First-principles data

Within HSE06@PBE, Cd2ZnS2Se (P3m1) is found to have a theoretical E_g^dir of 1.919 eV. Within r2SCAN+D4, Al6Se5S (Cm) is found to have a theoretical E_g^dir of 1.683 eV. Within PBEsol, ScPb2TaO6 (Pmm2) is found to have a theoretical E_g^dir of 2.688 eV. CaMg2Sb2 (P-3m1) (in the CaMg2Bi2 lattice) was studied in HSE06@PBE, where its theoretical E_g^dir equals 1.833 eV. Within mBJ, HfSiC2 (P63mc) (on the lattice of TiSiC2) is found to have a theoretical E_g^dir of 1.497 eV. Al4SbAs3 (P-43m) (+3% [001] uniaxial strain, lateral dimensions fixed) was studied in SCAN, where its theoretical E_g^dir equals 0.964 eV. Within PBE+D3(BJ), InAlO3 (R3m) is found to have a theoretical E_g^dir of 0.718 eV. 2H delafossite AgAlO2 (biaxially strained by +1% in the (0001) plane) was studied in PBEsol+D3(BJ), where its theoretical E_g^dir equals 2.672 eV. Within WC, a sheet of NiO2 (+1.5% biaxial strain in its plane) is found to have a theoretical E_g^dir of 1.391 eV. Within r2SCAN, YInSiGeO7 (P1) is found to have a theoretical E_g^dir of 4.013 eV. Within B3PW91, CuSbCl4 (C2/m) is found to have a theoretical E_g^dir of 1.919 eV. CsLuSn2O6 (Amm2) (P = 1.5 GPa) was studied in HSE06@PBE, where its theoretical E_g^dir equals 3.203 eV. Within PBEsol, SnGe2SeTe2 (P3m1) (under +1.8% shear between [0001] and [1-100]) (remark: doubtful: the gap is so narrow that the bands may be crossed or inverted) is found to have a theoretical E_g^dir of 0.136 eV. Within PBE, Sc5AlN6 (P3m1) (in the In5AlN6 lattice) is found to have a theoretical E_g^dir of 2.999 eV. Within PBEsol+U, PbTiO3 (Amm2) is found to have a theoretical E_g^dir of 2.088 eV. Within HSE06@PBE, Cs4HgCdTe2 (R-3m) (biaxially strained by -2% in the (0001) plane) is found to have a theoretical E_g^dir of 2.367 eV. Measurements on unstrained GeO2 (rutile, P42/mnm) find a band gap of 4.6 eV. Within PBE0@PBE, rutile GeO2 (uniaxial strain ε = -1.2% along [001]) is found to have a theoretical E_g^dir of 4.318 eV. Ga6AlP2As5 (Cm) was studied in HSE06@PBE (remark: doubtful: the k-mesh, or the interpolation on it, may be too coarse), where its theoretical E_g^dir equals 1.479 eV. When unstrained WSnO4 (β, cubic, P213) is measured, the band gap is 2.6 eV. Within HSE06@PBE, WSnO4 (Pnna) (+2.4% biaxial strain in the (010) plane, other dimensions held) is found to have a theoretical E_g^dir of 2.697 eV. Experimentally, unstrained ZnSnO3 (R-3) has a band gap of 3.7 eV (powder, optical absorption). Within r2SCAN+rVV10, ZnSnO3 (R3m) (biaxially strained by -1.2% in the (0001) plane) is found to have a theoretical E_g^dir of 0.207 eV. Within HSE03, CuScSiO4 (I2_12_12_1) (P = 3 GPa) is found to have a theoretical E_g^dir of 2.925 eV. Within GW (G0W0 from PBE), Li2TaNbO6 (P4/m) (P = 20 GPa) is found to have a theoretical E_g^dir of 3.300 eV. Li2FeO3 (Cmc2_1) (biaxially strained by +1% in the (100) plane) was studied in PBEsol0 (remark: doubtful: the step to a band edge, which was taken from another method's bands, may not hold here), where its theoretical E_g^dir equals 3.059 eV. In experiments on Mg2SiO4 (Pnma), the band gap is 8.7 eV (forsterite, 300 K, normal-incidence specular reflectance). Within HSE06@PBE, forsterite (Mg2SiO4) (Pnma) is found to have a theoretical E_g^dir of 6.736 eV. As measured, In5P2As3 (alloy, F-43m) has a band gap of 0.79 eV (film, 77 K, photoluminescence). In5P2As3 (Imm2) (biaxially strained by +0.75% in the (010) plane) was studied in HSE06, where its theoretical E_g^dir equals 0.645 eV. Within HSE06@PBE, Na6O2ClBr (P4/mmm) is found to have a theoretical E_g^dir of 3.449 eV. Cd2SnGeO6 (R3) was studied in HSE06@PBE, where its theoretical E_g^dir equals 2.667 eV. As measured, ZnS (P63mc) has a band gap of 3.91 eV (2H, 2 K, gap at Gamma). Within AM05, wurtzite ZnS (P63mc) is found to have a theoretical E_g^dir of 2.247 eV. Measurements on ZnGa2Se4 (I-4) find a band gap of 2.2 eV (defect chalcopyrite, 298 K, approximate). Within HSE06@PBE, defect chalcopyrite ZnGa2Se4 is found to have a theoretical E_g^dir of 2.388 eV. Experiment gives GaP0.5As0.5 (alloy, F-43m) a smallest direct gap of 2.04 eV (polycrystal, 1e+17 carriers per cm³, 300 K, electroreflectance). Within PBE, CuAu-ordered Ga2AsP (P-4m2) (in the Al2AsP lattice) is found to have a theoretical E_g^dir of 0.836 eV. Sr2ZrTiO6 (P4/mmm) was studied in optB88-vdW, where its theoretical E_g^dir equals 2.109 eV. KLaZr2O6 (Pmm2) was studied in PBE0@PBE, where its theoretical E_g^dir equals 6.356 eV.